crystal & space group & case & theory & remark & result & experiment \\
\hline
lanthanum fluoride (LaF$_{3}$) & Pnma & - & r²SCAN & - & average volume per atom 14.3 Å^3/atom & LaF3 (P-3c1): volume 13.80 Å³/atom (diffraction) \\
strontium scandium oxide SrScO$_{2}$ & P4/mmm & - & r²SCAN & - & E$_{f}$ -3.05 eV atom⁻¹ & - \\
CuIn5S8 & F-43m & - & HSE & - & calculated direct gap E$_{g}$^dir 1.24 eV & CuIn5S8 (alloy, Fd-3m): smallest direct gap 1.62 eV (300 K, photoresponse edge of a surface barrier) \\
hafnium tin niobium oxide Hf$_{2}$Sn$_{4}$Nb$_{2}$O$_{13}$ & P1 & - & r²SCAN & - & crystallographic density D$_{x}$ 6.54 g/cm3; energy above the convex hull of competing phases 46 meV per atom; cohesion energy 6.15 eV atom⁻¹ & - \\
manganese iron osmium oxide Mn$_{2}$FeOsO$_{6}$ & R3 & - & r2SCAN+U & - & elastic shear modulus 72 GPa; Young's modulus (Y) 191 GPa & - \\
strontium scandium iridium oxide SrSc$_{2}$IrO$_{6}$ & Pmc2$_{1}$ & - & r²SCAN & - & crystallographic density D$_{x}$ 6.20 g/cm3; energy above the convex hull of competing phases 117 meV per atom; cohesion energy 6.16 eV atom⁻¹; total density of states (TDOS) at E$_{F}$ 0.13 per eV per atom & - \\
nickel molybdate (NiMoO$_{4}$) & P312 & - & the learned potential PET-OMATPES, at its own relaxed structure and not DFT's & - & MLIP-relaxed volume 10.29 Å^3/atom; formation energy ΔE$_{f}$ with structures relaxed and evaluated by a machine-learned interatomic potential -1.756 eV atom⁻¹; machine-learned force field energy above the hull of competing phases at MLFF-optimised geometries 64 meV per atom & NiMoO4 (C2/m): formation enthalpy -251.3 kcal/mol (298 K) \\
intermetallic LiNbFeGa & F-43m & - & GGA-PBEsol & - & calculated electronic band gap 0.00 eV & - \\
NbSbSe$_{4}$ & P3 & - & r2SCAN+rVV10 & the magnetic order is undecided & net spin moment 0.14 μ_B/atom & - \\
intermetallic Fe$_{13}$Ni$_{3}$ & Amm2 & - & r²SCAN & - & site magnetic moment (max.) 2.92 Bohr magnetons; saturation magnetic polarisation J$_{s}$ 2.41 T; abs(P(E$_{F}$)) 60 %; E(lowest non-FM order) − E(FM) 79 meV per magnetic atom & - \\
rubidium ferrite (RbFeO$_{2}$) & P4$_{2}$/ncm & - & r2SCAN+U & - & calculated direct gap E$_{g}$^dir 3.12 eV & - \\
intermetallic Zr$_{2}$V$_{3}$Bi & P6$_{3}$/mmc & - & r²SCAN & - & crystallographic density D$_{x}$ 7.97 g/cm3; energy above the convex hull of competing phases 64 meV per atom; cohesion energy 4.76 eV atom⁻¹; total density of states (TDOS) at E$_{F}$ 0.63 per eV per atom & - \\
silicon tetrafluoride (SiF$_{4}$) & I-43m & (1 1 0) face & r2SCAN+D4 & - & surface energy 0.10 J/m² & - \\
manganese iron phosphide Mn$_{2}$FeP & Pmmm & - & r²SCAN & - & net spin moment 0.56 μ_B/atom & - \\
intermetallic Ti$_{4}$CrAl$_{3}$ & P4/mmm & - & r²SCAN & - & net spin moment 0.00 μ_B/atom & - \\
α-bismuth niobate & - & - & r²SCAN & - & net spin moment 0.00 μ_B/atom & - \\
sodium aluminum silicide NaAlSi$_{5}$ & Cmc2$_{1}$ & - & LAK & - & net spin moment 0.00 μ_B/atom & - \\
Ca4PdO6 & R-3c & - & HSE & - & calculated direct gap E$_{g}$^dir 3.60 eV & - \\
BeBrF & Pbcm & - & rev-vdW-DF2 & - & crystallographic density D$_{x}$ 3.04 g/cm3; energy above the convex hull of competing phases 91 meV per atom & - \\
intermetallic Y$_{2}$Fe$_{3}$Ru & R-3m & (10-17) face & r²SCAN & - & work function 3.26 eV & - \\
KBaMn$_{4}$Cu$_{2}$As$_{5}$ & I4mm & - & r²SCAN & - & average volume per atom 21.6 Å^3/atom & - \\
Pt2MoO7 & P21/c & (001) surface & GGA-PBEsol & may be polar & surface energy 1.71 J/m² & - \\
FeSi-type PtGa & - & (2 0 1) face & r²SCAN & - & work function 4.80 eV & - \\
Cs$_{4}$Ag$_{2}$VPS$_{8}$ & F222 & - & HSE & - & average volume per atom 33.0 Å^3/atom & - \\
zirconium aluminum germanide Zr$_{6}$AlGe & Fm-3m & - & r²SCAN & - & E$_{f}$ -0.35 eV atom⁻¹ & - \\
indium gallium oxide InGaO & P2$_{1}$/c & - & r²SCAN & - & crystallographic density D$_{x}$ 5.78 g/cm3; cohesion energy 3.87 eV atom⁻¹; total density of states (TDOS) at E$_{F}$ 0.08 per eV per atom & - \\
vanadium phosphide (VP) & I4$_{1}$md & (1 0 3) face & r²SCAN & - & surface energy 2.10 J/m² & - \\
bismuth ruthenium oxide BiRuO$_{4}$ & Fdd2 & - & r²SCAN & - & degree of spin polarisation of a current flowing in the best direction 24 %; maximum altermagnetic spin splitting 0.35 eV; mean altermagnetic band splitting 0.096 eV; stabilization energy of the best altermagnetic state over the best non-altermagnetic state 36.8 meV per magnetic atom & - \\
intermetallic Fe$_{2}$RuPd & Fm-3m & double counting: fixed, bands: r2scan, kelvin: 600 & r2SCAN+DMFT at 600 K with a fixed double counting & - & magnetic-ion character at the poorer band edge in DMFT, set to 0 if gapless or if a wide band determines the gap 0.00 %; DMFT average long-lived local moment per Fe atom 2.57 Bohr magnetons & - \\
Cr$_{2}$Se$_{2}$S & Pbcn & transition: Curie & HSE06 fit to orders & - & mean-field T$_{C}$ from exchange constants fitted to HSE06 energies of magnetic configurations 446 K; paramagnetic Curie temperature θ$_{p}$ by energy-mapping analysis with HSE06 446 K; magnon band width W$_{mag}$ (HSE06 fit to spin configurations) 109 meV; spin-wave stiffness D from HSE06 energy mapping 218 meV Å² & - \\
AlHfBO$_{5}$ & C2/m & - & the learned potential PET-MAD, at its own relaxed structure and not DFT's & - & MLIP-relaxed volume 9.89 Å^3/atom; formation energy ΔE$_{f}$ with structures relaxed and evaluated by a machine-learned interatomic potential -3.199 eV atom⁻¹; machine-learned force field energy above the hull of competing phases at MLFF-optimised geometries 87 meV per atom & - \\
NbF & Pmmn & - & r²SCAN & - & crystallographic density D$_{x}$ 5.82 g/cm3; energy above the convex hull of competing phases 296 meV per atom; cohesion energy 5.47 eV atom⁻¹; total density of states (TDOS) at E$_{F}$ 0.52 per eV per atom & - \\